Formula & Symmetry & Case & Functional & Remark & Result & expt. \\
\hline
SrNiCu2 & R3m & - & rev-vdW-DF2+SOC & - & mean density of states in a window of roughly ±0.2 eV centred on E_F 0.477 states/eV per atom & - \\
Cu2Si & P-62m, No. 189 & - & PBEsol & - & mean density of states in a window of roughly ±0.2 eV centred on E_F 0.214 states/eV per atom; G_H 35.58 GPa; Hill Young's modulus E_H 99.13 GPa; second-order elastic constant C11 253.4 GPa; second-order elastic constant C12 138.3 GPa; second-order elastic constant C13 101.3 GPa & - \\
Pt3BaB2 & P6/mmm, No. 191 & - & PBEsol & - & mean density of states in a window of roughly ±0.2 eV centred on E_F 0.404 states/eV per atom; G_H 72.03 GPa; Hill Young's modulus E_H 191.9 GPa; second-order elastic constant C11 270.6 GPa; second-order elastic constant C12 138.2 GPa; second-order elastic constant C13 153.2 GPa & - \\
ZnRuTi2 & P4/mmm, No. 123 & ε_[001] = +2%, uniaxial & SCAN & - & mean density of states in a window of roughly ±0.2 eV centred on E_F 0.393 states/eV per atom; mean Fermi speed 3.136 10⁵ m/s & - \\
V4C2SSe & P-6m2, No. 187 & - & r²SCAN+SOC & - & mean density of states in a window of roughly ±0.2 eV centred on E_F 0.630 states/eV per atom & - \\
Ru3InSi2 & P4/mmm & - & optB88-vdW & - & mean density of states in a window of roughly ±0.2 eV centred on E_F 0.508 states/eV per atom & - \\
Hf3S4Te2 & P-3m1, No. 164 & - & N12 & - & mean density of states in a window of roughly ±0.2 eV centred on E_F 0.260 states/eV per atom & - \\
Mg2ZrCu & P4/mmm & - & PBEsol & - & mean density of states in a window of roughly ±0.2 eV centred on E_F 0.694 states/eV per atom; mean Fermi speed 4.872 10⁵ m/s; G_H 33.56 GPa; Hill Young's modulus E_H 87.18 GPa; second-order elastic constant C11 95.59 GPa; second-order elastic constant C12 64.70 GPa & - \\
AlNb2 & I4/mmm, No. 139 & - & r²SCAN+SOC & - & mean density of states in a window of roughly ±0.2 eV centred on E_F 1.020 states/eV per atom; mean Fermi speed 2.804 10⁵ m/s & - \\
Ga2ScLa2 & Immm, No. 71 & - & PBEsol & - & mean density of states in a window of roughly ±0.2 eV centred on E_F 0.922 states/eV per atom; G_H 22.66 GPa; Hill Young's modulus E_H 59.74 GPa; Drude plasma energy ħω_p averaged over directions 3.225 eV; ρ_0λ averaged over transport directions 18.23 10⁻¹⁶ Ω m²; Poisson's ratio (Hill) 0.318 & - \\
AgCo2Ru & P3m1, No. 156 & - & r²SCAN & - & mean density of states in a window of roughly ±0.2 eV centred on E_F 0.764 states/eV per atom; mean Fermi speed 3.591 10⁵ m/s; spin polarization P close to the Fermi level -26.69 %; maximum local spin moment 1.995 Bohr magnetons & - \\
Cu2TiMg & P4/mmm, No. 123 & - & LDA & - & mean density of states in a window of roughly ±0.2 eV centred on E_F 0.811 states/eV per atom; mean Fermi speed 3.311 10⁵ m/s; maximum local spin moment 0.000 Bohr magnetons; spin polarization P close to the Fermi level 10.79 % & - \\
AgY2 & I4/mcm, No. 140 & - & r²SCAN & - & mean density of states in a window of roughly ±0.2 eV centred on E_F 1.728 states/eV per atom; Drude plasma energy ħω_p averaged over directions 2.683 eV; in-plane Drude plasma frequency 2.459 eV; Drude ħω_p (c-axis component) 3.082 eV; ρ_0λ averaged over transport directions 13.49 10⁻¹⁶ Ω m²; basal-plane resistivity scaling figure of merit (ρ_0λ) 15.79 10⁻¹⁶ Ω m² & - \\
Cu3MgB & Amm2, No. 38 & - & HISS & - & mean density of states in a window of roughly ±0.2 eV centred on E_F 0.250 states/eV per atom & - \\
Ga2Cu2YLa & P-3m1, No. 164 & lattice parameters set to LaYCu2Si2 values & rev-vdW-DF2 & - & mean density of states in a window of roughly ±0.2 eV centred on E_F 0.855 states/eV per atom & - \\
Mo3Nb2Hf & Cmmm, No. 65 & - & HSE06 & - & mean density of states in a window of roughly ±0.2 eV centred on E_F 0.839 states/eV per atom & - \\
PdIn & Pm-3m & +1.5% uniaxial strain along [111] & WC & - & mean density of states in a window of roughly ±0.2 eV centred on E_F 0.369 states/eV per atom; mean Fermi speed 9.572 10⁵ m/s & - \\
Zr2TaSi2 & P4/mbm & - & WC & - & mean density of states in a window of roughly ±0.2 eV centred on E_F 0.415 states/eV per atom & - \\
GaZnZrCa & F-43m, No. 216 & - & r²SCAN & - & mean density of states in a window of roughly ±0.2 eV centred on E_F 0.743 states/eV per atom; mean Fermi speed 3.604 10⁵ m/s; Drude plasma energy ħω_p averaged over directions 3.948 eV; ρ_0λ averaged over transport directions 13.24 10⁻¹⁶ Ω m² & - \\
TiNi2 & Cmcm & +2% uniaxial strain along [010] & LDA & doubtful: the average over energy may be far from the value at the Fermi level itself, and can even change the other way & mean density of states in a window of roughly ±0.2 eV centred on E_F 0.895 states/eV per atom & - \\
Sn2PbFe3 & P6/mmm, No. 191 & - & r²SCAN & not the ground state & mean density of states in a window of roughly ±0.2 eV centred on E_F 0.506 states/eV per atom; spin polarization P close to the Fermi level -18.30 %; maximum local spin moment 2.653 Bohr magnetons & - \\
Al4YSr & I-4m2, No. 119 & - & OFR2 & - & mean density of states in a window of roughly ±0.2 eV centred on E_F 0.658 states/eV per atom & - \\
MoWHfTa & F-43m, No. 216 & lattice parameters set to TaNbWMo values & r²SCAN & - & mean density of states in a window of roughly ±0.2 eV centred on E_F 1.058 states/eV per atom; mean Fermi speed 5.919 10⁵ m/s & - \\
PtAu2Sc3 & P4/mmm, No. 123 & - & LDA & - & mean density of states in a window of roughly ±0.2 eV centred on E_F 0.743 states/eV per atom & - \\
ordered W0.5Mo0.5Rh & Pmm2, No. 25 & - & TM & - & mean density of states in a window of roughly ±0.2 eV centred on E_F 0.759 states/eV per atom & - \\
CaAu2Al & R-3m & - & LDA & - & mean density of states in a window of roughly ±0.2 eV centred on E_F 0.465 states/eV per atom; mean Fermi speed 7.740 10⁵ m/s & - \\
Al4Fe5Si & P4/mmm, No. 123 & - & vdW-DF-cx & - & mean density of states in a window of roughly ±0.2 eV centred on E_F 1.014 states/eV per atom; spin polarization P close to the Fermi level -55.58 %; maximum local spin moment 0.729 Bohr magnetons & - \\
W3HfTa & I4mm, No. 107 & lattice parameters set to TaNbW3 values & rev-vdW-DF2 & - & mean density of states in a window of roughly ±0.2 eV centred on E_F 0.812 states/eV per atom & - \\
Cu4Ti3 & I4/mmm, No. 139 & +2% (001) biaxial strain & LDA & - & mean density of states in a window of roughly ±0.2 eV centred on E_F 0.629 states/eV per atom; spin polarization P close to the Fermi level 0.29 %; maximum local spin moment 0.086 Bohr magnetons & unstrained Cu4Ti3 (I4/mmm): ordered moment 0.17 μB (single crystal, for Ti, 5 K, single-crystal neutron diffraction) \\
ScRu2Ga & Fm-3m & - & HSE06 & - & mean density of states in a window of roughly ±0.2 eV centred on E_F 0.812 states/eV per atom; mean Fermi speed 4.682 10⁵ m/s & - \\
NbAuAl & P-6m2 & on the lattice of HfAuAl & rev-vdW-DF2 & - & mean density of states in a window of roughly ±0.2 eV centred on E_F 0.617 states/eV per atom; mean Fermi speed 2.562 10⁵ m/s & - \\
HfTiNbGe & P4mm & - & HSE06 & - & mean density of states in a window of roughly ±0.2 eV centred on E_F 0.560 states/eV per atom; mean Fermi speed 4.059 10⁵ m/s; G_H 49.65 GPa; Hill Young's modulus E_H 133.2 GPa; second-order elastic constant C11 181.7 GPa; second-order elastic constant C12 142.1 GPa & - \\